Computed values

Crystal; Symmetry; Case; Theory; Remark; Result; experiment
MoSi2C3; Imm2; (010) slab, 9.6 Å thick film; PBEsol; -; "average nearest-neighbor distance 1.845 angstrom; height difference between the highest and lowest nuclei in the film 8.106 angstrom; closest atom–atom distance 1.772 angstrom"; -
MgGaAlO4; Imma; substitutional zinc impurity at the magnesium site, 1 in every 4 substituted; PBE; doubtful: it includes the strain energy of another functional's geometry; substitutional energy 2.31 eV; -
lautite (CuAsS); Pnma; substitutional cobalt impurity at the copper site, 1 in every 8 substituted; PBE; -; "N(E) within ~0.4 eV of E_F 0.187 states/eV per atom; degree of spin polarisation around E_F -33.38 %; total magnetization of the cell 1.864 μB; largest on-site spin moment 1.428 μB"; -
Pt5Cu3Al2; C2/m; -; PBE; doubtful: it includes the strain energy of another functional's geometry; E_form -0.41 eV atom⁻¹; -
GaAl5P6; C2/m; -; PBE; -; avg. distance from P to its 6 NNs 2.543 angstrom; -
TiTaSi4; F222; (110) slab, 8.3 Å thick film; PBEsol; -; N(E) within ~0.2 eV of E_F 0.547 states/eV per atom; -
TiNbSi2; Immm; (010) slab, 6.7 Å thick film; vdW-DF2; -; N(E) within ~0.2 eV of E_F 0.756 states/eV per atom; -
strontium zirconium trioxide; Pnma; (001) slab, 11.7 Å thick film; RPBE; -; valence band maximum below the vacuum level 5.31 eV; -
CdZn2SSe2; Cm; -; PBE; -; "transverse wave speed c_T in a polycrystalline solid 2.189 km/s; Debye temperature from elastic constants 252.4 K"; -
Cd3Br4Cl2; P-1; sheet, 1 layer; r2SCAN+D4; -; CBM effective mass 0.41 m0; -
Sb2S2BrI; -; two-dimensional (2D) nanosheet; HSEsol; -; valence band maximum below the vacuum level 6.20 eV; -
Zr2NbN3; P-3m1; (10-10) slab, 8.3 Å thick film; PBEsol; -; work function φ 3.76 eV; -
ferroelectric lithium metatantalate; -; (11-20) slab, 7.7 Å thick film; RPBE; -; E_vac − E_CBM 3.87 eV; -
TiBrCl3; P1; -; LDA; doubtful; CBM effective mass 3.23 m0; -
Al2Cu; P-3m1; Au substituting for Cu, under +2% of biaxial strain in the (0001) plane ({111} on the underlying cubic axes), 1 in 9; PET-OMAD-S (machine-learned potential); -; substitutional energy -0.51 eV; -
In6N2As3Sb; P3m1; neutral nitrogen vacancy defect (site 2 of 2), supercell size: 36 atoms; LDA; -; "mean outward displacement of first-shell atoms from the defect site -0.017 angstrom; maximum host-atom displacement 0.949 angstrom"; -
TiAl2; Cmcm; -; r2SCAN; -; N(E) within ~0.2 eV of E_F 0.659 states/eV per atom; -
Pb3S2Se; Imm2; -; PET-OMAD-S (machine-learned potential); doubtful; mean atomic volume 26.6 Å³ per atom; -
In3Se2S; Cm; two-dimensional (2D) nanosheet, layer count 1; PBE+D4; doubtful: it includes the strain energy of another functional's geometry; E_form -0.45 eV atom⁻¹; -
MgScGaO4; R3m; (11-20) slab, 6.6 Å thick film; PBEsol; -; surface energy 1.21 J m⁻²; -
CdHgSTe; Pmm2; -; r2SCAN; doubtful: it includes the strain energy of another functional's geometry; E_form -0.43 eV atom⁻¹; -
stannic sulfide; Fd-3m; (001) slab, 10.4 Å thick film; HSE06@PBE; -; valence band maximum below the vacuum level 6.59 eV; SnS2 (2H polytype, hexagonal layered, P-3m1): ionisation energy 6.44 eV (single crystal, (001) face, 300 K, XPS valence band and secondary electron cut-off)
α-tin(II) oxide; -; substitutional bismuth impurity at the tin site, 1 in every 16 substituted; LDA; -; N(E) within ~0.4 eV of E_F 0.082 states/eV per atom; -
Fe2Pt3PdNi2; Cmmm; neutral iron on the palladium site, supercell size: 32 atoms; PBE; -; "mean outward displacement of first-shell atoms from the defect site -0.047 angstrom; maximum host-atom displacement 0.064 angstrom"; -